compound & space group & case & functional & V/N [Å³/atom] & measured \\
\hline
cubic PtGaSi & F$\bar{4}$3m & - & LDA & 16.2 & - \\
trigonal TiSi$_3$C$_4$ & P3m1 & - & GFN1-xTB (tight binding) & 11.3 & - \\
tetragonal ZrTiCu & P4/mmm & - & SevenNet-l3i5 (machine-learned potential) & 17.5 & - \\
cubic Ba$_2$TlTaO$_6$ & Fm$\bar{3}$m & [001] axis strained uniaxially by +1.6% & PET-OMat-S (machine-learned potential) & 15.6 & - \\
cubic Mg$_3$CdTe$_4$ & P$\bar{4}$3m & - & PBEsol & 33.6 & - \\
wurtzite InN & P6$_3$mc & - & PET-OMat-S (machine-learned potential) & 16.1 & volume 15.39 Å³/atom (diffraction) \\
LuCuS2 & P-421m & - & PBEsol & 18.7 & LuCuS2 (Pnma): volume 20.06 Å³/atom (diffraction) \\
hexagonal ZrGe & P6$_3$/mmc & - & SCAN & 21.2 & - \\
orthorhombic SrNiSi$_3$ & Fmm2 & - & MACE-MPA-0 (machine-learned potential) & 17.5 & - \\
tetragonal Ba$_2$SeH$_2$ & I4/mmm & (100) biaxial strain, ε = +1% & r2SCAN+D3(BJ) & 24.3 & - \\
orthorhombic Sr$_2$CuO$_3$ & Immm & (010) biaxial strain, ε = +2% & LDA & 14.2 & unstrained Sr2CuO3 (Immm): volume 14.54 Å³/atom (diffraction) \\
tetragonal TaCo$_2$Al & P4/mmm & - & AM05 & 12.4 & - \\
rhombohedral KHCl$_2$ & R$\bar{3}$m & - & PBEsol & 30.3 & - \\
rhombohedral CaSc$_2$SnO$_6$ & R3 & - & SevenNet-0 (machine-learned potential) & 12.8 & - \\
N & Cmcm & - & vdW-DF-cx & 17.9 & - \\
A15 W & - & [110] axis strained uniaxially by +1% & BEEF-vdW & 16.5 & unstrained W (Pm-3n): volume 16.42 Å³/atom (diffraction) \\